## C10H14O3 (space group P21)
r²SCAN+rVV10 shifted to the HSE06 gap results
refractive index at 589 nm (along b): 1.57
refractive index at 589 nm (at 37° from c): 1.69
refractive index at 589 nm (at 50° from a): 1.81

## α-bismuth tetratitanate
r²SCAN results
mean Bader charge (Bi): 1.97 e
mean Bader charge (Ti): 2.35 e
mean Bader charge (O): -1.21 e

## barium aluminum vanadium fluoride Ba2AlV2F11 (space group P3_2, No. 145)
r²SCAN+U results
electrons per atom (filled shells, F 2p): 5.7
band centre from the valence band top (filled shells, F 2p): -6.28 eV

## intermetallic CaHf2Pd3 (space group P4/mmm, No. 123)
r²SCAN results
field gradient Vzz (Ca): -3.24 ×10²¹ V/m²
field gradient's asymmetry (Ca): 0.00
quadrupole coupling size (Ca): 3.20 MHz
highest NQR line (Ca): 0.685 MHz
field gradient Vzz (Hf): 6.28 ×10²¹ V/m²
field gradient's asymmetry (Hf): 0.00

## Cs2LaGaCl6 (space group Fm-3m)
r²SCAN+rVV10 results
highest NQR line (Cl): 2.33 MHz

## YAsOSe2 (space group P4/nmm, No. 129)
r²SCAN+rVV10 results
formation energy: -1.76 eV/atom

## intermetallic Mg2CuIn (space group I4/mmm, No. 139)
r²SCAN results
volume: 18.7 Å³/atom

## Cs6U5O12(AsO4)4 (space group P-1)
r²SCAN results
elastic constant (C45): 3.1 GPa
elastic constant (C46): 7.1 GPa
elastic constant (C56): -1.1 GPa

## lanthanum zinc silicide La2Zn2Si3 (space group Cmcm, No. 63)
r²SCAN results
electrons per atom (filled shells, La 5d): 2.5
band centre from the Fermi level (filled shells, La 5d): -2.70 eV
electrons per atom (filled shells, La 4f): 0.2
band centre from the Fermi level (filled shells, La 4f): -1.85 eV
electrons per atom (filled shells, Zn 3d): 9.9
band centre from the Fermi level (filled shells, Zn 3d): -8.00 eV

## europium aluminum germanide Eu3Al2Ge4 (space group C2/m, No. 12)
r²SCAN results
formation energy: -0.65 eV/atom

## sodium samarium scandium telluride Na3SmSc2Te6 (space group C2/m, No. 12)
r²SCAN+rVV10 results
volume: 29.7 Å³/atom

## CaB8O15H4 (space group P2_1, No. 4)
r²SCAN results
elastic constant (C46): -13.7 GPa

## hafnium indium boride Hf3InB (space group Pm-3m, No. 221)
r²SCAN results
interband ε2 (0.5 eV): 0.06
interband ε2 (0.75 eV): 0.38
interband ε2 (1 eV): 2.6
interband ε2 (1.25 eV): 7.0
interband ε2 (1.5 eV): 10
interband ε2 (2 eV): 18

## Ca2NiRhZn (space group Imm2)
r²SCAN results
field gradient Vzz (Ca): -2.81 ×10²¹ V/m²
field gradient's asymmetry (Ca): 0.87
quadrupole coupling size (Ca): 2.77 MHz
highest NQR line (Ca): 0.546 MHz
field gradient Vzz (Ni): -4.40 ×10²¹ V/m²
field gradient's asymmetry (Ni): 0.33

## YI3O9 (space group P2_1/c, No. 14)
r²SCAN results
volume: 15.4 Å³/atom

## Cd5Te4Se (space group P3m1)
HSE results
computed band gap: 1.17 eV
measured: Cd5Te4Se (alloy, F-43m): band gap 1.43 eV (photoluminescence)

## intermetallic LaPtAl (space group P-62m, No. 189)
r²SCAN results
states at the Fermi level: 0.65 per eV per atom

## HfPt4Al3 (space group R-3m)
r²SCAN results
plasma frequency: 4.85 eV
rms Fermi velocity: 6.82 ×10⁵ m/s
resistivity times mean free path: 15.9 ×10⁻¹⁶ Ω m²
lowest plasma frequency: 4.20 eV
highest plasma frequency: 5.15 eV
resistivity times mean free path along best axis: 14.7 ×10⁻¹⁶ Ω m²

## radium germanide Ra2Ge (space group Pnma, No. 62)
r²SCAN results
volume: 43.1 Å³/atom

## HfZr2In (space group P4/mmm)
r²SCAN results
volume: 22.0 Å³/atom

## C6H15CdN9O3 (space group Cc, No. 9)
r²SCAN+rVV10 results
electrons per atom (filled shells, N 2p): 3.4
band centre from the valence band top (filled shells, N 2p): -3.92 eV
electrons per atom (filled shells, H 1s): 0.6
band centre from the valence band top (filled shells, H 1s): -5.50 eV

## Y5Pd4Pt (space group P4/mmm)
r²SCAN results
elastic constant (C11): 154 GPa
elastic constant (C12): 76.5 GPa
elastic constant (C13): 74.9 GPa
elastic constant (C33): 153 GPa
elastic constant (C44): 32.5 GPa
elastic constant (C66): 32.7 GPa

## intermetallic Ca2MnPt2 (space group Immm, No. 71)
r²SCAN results
field gradient Vzz (Ca): -2.60 ×10²¹ V/m²
field gradient's asymmetry (Ca): 0.78
quadrupole coupling size (Ca): 2.57 MHz
highest NQR line (Ca): 0.515 MHz
field gradient Vzz (Mn): 8.95 ×10²¹ V/m²
field gradient's asymmetry (Mn): 0.74

## intermetallic VNiRuPt (space group Pmmm, No. 47)
r²SCAN results
magnetic moment: 0.16 μB/atom